Calculated properties

When dimolybdenum nitride (R-3m, rhombohedral) (shear strain of +2.25% between the [0001] and [1-100] directions) is calculated with PBE, the calculated electronic band gap is 0.00 eV. Experimentally, unstrained Mo2N (phase not stated) has a band gap of 0 eV (a metal, no gap).
We ran MACE-MPA-0 (machine-learned potential) on TaNbN2 (P-6m2) (-1.2% biaxial strain in the (0001) plane) and found that its mean atomic volume is 10.7 A^3/atom.
We ran PBEsol on AgCuIn2Pt4 (P4/mmm, tetragonal) (ε_[110] = -1.5%, uniaxial) and found that its density of electronic states g(E) within roughly 0.2 eV on either side of the Fermi level is 0.241 states/eV per atom.
When wurtzite indium(III) phosphide is calculated with HSE06, the calculated lowest direct band-gap energy E_dir is 1.105 eV. Experimentally, InP (P63mc) has a band gap of 1.42 eV (nanostructure, 300 K, photoluminescence).
When Ga6Se7 (P21/m, monoclinic) is calculated with PBE, the mean atomic volume is 25.3 A^3/atom.
When chalcopyrite magnesium silicon nitride (I-42d, tetragonal) is calculated with SevenNet-0 (machine-learned potential), the single-crystal elastic constant C44 is 146.3 GPa, the ν (Hill average) is 0.285, the aggregate compressional wave velocity VP is 9.675 km/s, the aggregate shear-wave velocity VS is 5.308 km/s and the Debye temperature (elastic) is 796.8 K. In experiments on MgSiN2 (Pna21), the Poisson's ratio is 0.246 (powder), the longitudinal speed of sound is 10.33 km/s (polycrystal), the transverse speed of sound is 5.99 km/s (polycrystal) and the Debye temperature is 900 K (polycrystal, from elastic constants).
When AlIn2N3 (P3m1, trigonal) is calculated with PBE, the lowest q = 0 optical phonon frequency ν_opt (minus sign if imaginary) is 48.96 1/cm.
We ran PBE on MnS (I-4m2) (remark: doubtful) and found that its effective mass of electrons is 2.70 m0.
When 21R-silicon carbide is calculated with PBE, the density is 3.172 g/cc, the ⟨dNN⟩ is 1.895 angstrom, the a-axis lattice constant is 3.095 angstrom, the c-axis lattice parameter is 53.14 angstrom and the minimum distance from Si to any other atom is 1.894 angstrom. When it is measured, a = 3.08, c = 52.89 Å (21R). When SiC (alpha, wurtzite, P63mc) is measured, the density is 3.21 g/cm³ (300 K).
When AuInTe2 (P3m1, trigonal) is calculated with PBEsol, the a-axis lattice constant is 4.542 angstrom, the c-axis lattice parameter is 7.356 angstrom, the density is 7.165 g/cc and the ⟨dNN⟩ is 2.749 angstrom.
We ran PBEsol on purple plague (AuAl2) (Fm-3m) (remark: without LO-TO splitting) and found that its maximum zone-center phonon frequency (no LO-TO splitting) is 264 1/cm.
When zinc-blende gallium(III) phosphide (F-43m, cubic) is calculated with GLLB-SC, the calculated lowest direct band-gap energy E_dir is 3.031 eV. As measured, GaP (F-43m) has a smallest direct gap of 2.76 eV (E0 transition).
We ran PBEsol on Co4Fe (C2/m, monoclinic) and found that its net spin moment is 1.78 μB per atom. In experiments on Fe0.2Co0.8 (alloy), the saturation moment per atom is 1.95 μB.
We ran PBEsol on Cl12Cs4HfSn (R-3m, rhombohedral) (under biaxial strain of +3% in the (10-10) plane) and found that its a-axis lattice constant is 7.263 angstrom, its c-axis lattice parameter is 36.87 angstrom, its density is 3.623 g/cc, its ⟨dNN⟩ is 2.709 angstrom, its smallest first-neighbour distance of tin is 2.446 angstrom and its longest Sn bond length in the first coordination shell is 2.456 angstrom.
We ran LDA on hexagonal potassium bismuthide (P63/mmc, hexagonal) and found that its bulk modulus B is 13 GPa.
When Hg2CdTe3 (P3m1) is calculated with PBE+D3(BJ), the mean atomic volume is 34.8 A^3/atom.
We ran revPBE on RhCu (P-6m2) (remark: doubtful) and found that its net spin moment is 0.15 μB per atom.
When MoN3Ti2 (P-3m1, trigonal) is calculated with LDA (VWN), the density of electronic states g(E) within roughly 0.2 eV on either side of the Fermi level is 0.508 states/eV per atom.
When MoO5W (Amm2, orthorhombic) (under biaxial strain of +1.2% in the (001) plane) is calculated with LDA, the calculated electronic band gap is 0.00 eV.
When CsCuGd2S4 (Cmcm, orthorhombic) is calculated with PBE+U, the heat of formation is -1.87 eV atom⁻¹.
When rock-salt lead(II) telluride is calculated with PBE, the a-axis lattice constant is 6.563 angstrom, the density is 7.868 g/cc, the ⟨dNN⟩ is 3.281 angstrom, the smallest first-neighbour distance of tellurium is 3.281 angstrom and the longest Te bond length in the first coordination shell is 3.281 angstrom. In experiments on it, a = 6.46 Å (cubic, 298 K) and the density is 8.16 g/cm³ (300 K).
We ran PBE on ordered Sc0.5In0.5N (R-3m, rhombohedral) (ε_[0001] = +3%, uniaxial) (remark: doubtful) and found that its effective mass of electrons is 0.21 m0.
We ran PBE on LaNbO6Pb2 (C2/m, monoclinic) (under biaxial strain of +1% in the (010) plane) and found that its effective mass of electrons is 0.38 m0.
When SeSnTeZn (Pm, monoclinic) is calculated with PET-OMat-S (machine-learned potential), the mean atomic volume is 31.1 A^3/atom.